{"compound": "Ag1 Al1 Se4 Sn1", "space_group": "Imma", "system": "Be replacing Al", "method": "r2SCAN, against HSE06's band edges", "defect's deepest level, from the nearer band edge [eV]": 0.16, "defect's acceptor level, above the valence-band top [eV]": 0.16, "defect's classical barrier to capture [eV]": 0.25, "peak energy of the acceptor's emission [eV]": 0.34}
{"compound": "Hf1 La1 O6 Sc1 Sr1", "space_group": "Pc", "method": "HSE06", "computed least direct gap [eV]": 5.83}
{"compound": "Ni9 O10", "space_group": "P-1", "method": "r2SCAN+U", "net moment [μB/atom]": 0.0}
{"compound": "Mg2SnTe4", "space_group": "I-4", "system": "compare: mixture", "method": "LDA", "computed band gap in LDA [eV]": 0.66}
{"compound": "Be1 Cd2 S4 Zn1", "space_group": "I-4", "method": "an optimally tuned hybrid with spin-orbit coupling", "computed band gap [eV]": 3.7}
{"compound": "InGeAsO6", "space_group": "P321", "method": "r2SCAN+rVV10", "computed least direct gap [eV]": 2.53}
{"compound": "B2 Ge1 Os5 Ta2", "space_group": "P4/mbm", "method": "r2SCAN", "energy of formation [eV/atom]": -0.4}
{"compound": "Ba1 N2 O4 Sr1 Ta2", "space_group": "Cmc2_1", "method": "r2SCAN+rVV10", "energy of formation [eV/atom]": -2.7}
{"compound": "TaOsIrZn", "space_group": "P42/mmc", "method": "r2SCAN", "shear modulus [GPa]": 121, "Young's modulus [GPa]": 316}
{"compound": "Cl2 I1 Y1", "space_group": "Cmcm", "method": "r2SCAN+rVV10", "volume [Å³/atom]": 28}
{"compound": "α-NiMoO4", "space_group": "C2/m", "method": "r2SCAN+U", "computed band gap [eV]": 3.1, "experiment": "band gap = 2.35 eV (monoclinic alpha-NiMoO4, powder, UV-Vis absorption)"}
{"compound": "Al3 Au2 Ge1", "space_group": "R3m", "method": "r2SCAN", "net moment [μB/atom]": 0.0}
{"compound": "Au1 I3 Ra2", "space_group": "P2_1/m", "system": "(201) surface plane", "method": "r2SCAN+rVV10", "surface energy [J/m2]": 0.3}
{"compound": "Cs3 Cu1 Li2 Te3", "space_group": "Cmme", "method": "HSE06+D3", "energy of formation [eV/atom]": -1.1}
{"compound": "Ba2Ag2O5", "space_group": "Pbam", "method": "HSE06", "computed least direct gap [eV]": 0.63, "computed band gap with spin-orbit coupling [eV]": 0.29}
{"compound": "Cu1 Li9 Na2 O36 V12", "space_group": "C2", "method": "r2SCAN", "volume [Å³/atom]": 12}
{"compound": "TlAg6Cu6Al11S24", "space_group": "C2", "system": "temperature: 300, carriers: electrons, doping: 19", "method": "r2SCAN", "computed band gap with spin-orbit coupling [eV]": 1.67}
{"compound": "Ba3 F2 K2 Nb14 O23 Zr2", "space_group": "I4/mmm", "system": "(001) surface plane", "method": "r2SCAN", "work function [eV]": 1.7}
{"compound": "Bi1 Ca2 Cs2 Sb1", "space_group": "P2_1/m", "method": "the study of doping limits (r2SCAN+rVV10, against HSE06's band edges)", "n-type doping limit below the conduction-band bottom [eV]": -0.27, "p-type doping limit above the valence-band top [eV]": -0.14}
{"compound": "K2In2GeSe6", "space_group": "Cc", "method": "r2SCAN+rVV10", "net moment [μB/atom]": 0.0}
{"compound": "ZnMn12Al7Si11O44(AsO4)", "space_group": "P1", "method": "r2SCAN+U", "remark": "the magnetic order is undecided", "net moment [μB/atom]": 0.0}
{"compound": "Mo3 Os1 Pt2", "space_group": "P2_1/m", "method": "r2SCAN", "net moment [μB/atom]": 0.0}
{"compound": "YAgScGaO5", "space_group": "P31m", "method": "r2SCAN", "remark": "no self-trapped carrier was found", "hole self-trapping energy [eV]": 0.00}
{"compound": "Ge1 Hf1", "space_group": "Pnma", "method": "r2SCAN", "density [g/cm³]": 11.49, "energy above competing phases [meV/atom]": 14, "cohesive energy [eV/atom]": 5.80, "states at Fermi level [per eV per atom]": 0.22}
{"compound": "Al12 Ru4 Y3", "space_group": "P6_3/mmc", "system": "(10-10) surface plane", "method": "r2SCAN", "remark": "on the YAl2 side of (10−10), next to Al, Ru and Y", "energy of N2's fragments side by side in r2SCAN [eV]": -1.98}
{"compound": "Fe1 Mn2 Pt5", "space_group": "P4/mmm", "method": "r2SCAN", "volume [Å³/atom]": 15}
{"compound": "Cu3 Hf1 O11 Ta3", "space_group": "R-3c", "method": "r2SCAN+U", "energy of formation [eV/atom]": -2.6}
{"compound": "InTaN2", "space_group": "P4/nmm", "method": "r2SCAN", "energy of formation [eV/atom]": -0.5}
{"compound": "Cs1 In2 Te4", "space_group": "C2/m", "method": "r2SCAN+rVV10", "volume [Å³/atom]": 39}
{"compound": "ordered WTe0.5Se1.5", "space_group": "P-3m1", "method": "G0W0 from r2SCAN (with r2SCAN's spin-orbit coupling added)", "computed least direct gap by G0W0 with spin-orbit coupling [eV]": 0.82, "computed excess of the least direct gap over the band gap by G0W0 with spin-orbit coupling [eV]": 0.11}
{"compound": "LiNbO3-type MgSnO3", "method": "HSE06", "remark": "or more", "least vertical distance from the electrons' band to the next, near its edge, in HSE06 [eV]": 3}
{"compound": "B12 V5", "space_group": "P6/mmm", "method": "PBEsol", "net moment [μB/atom]": 0.0}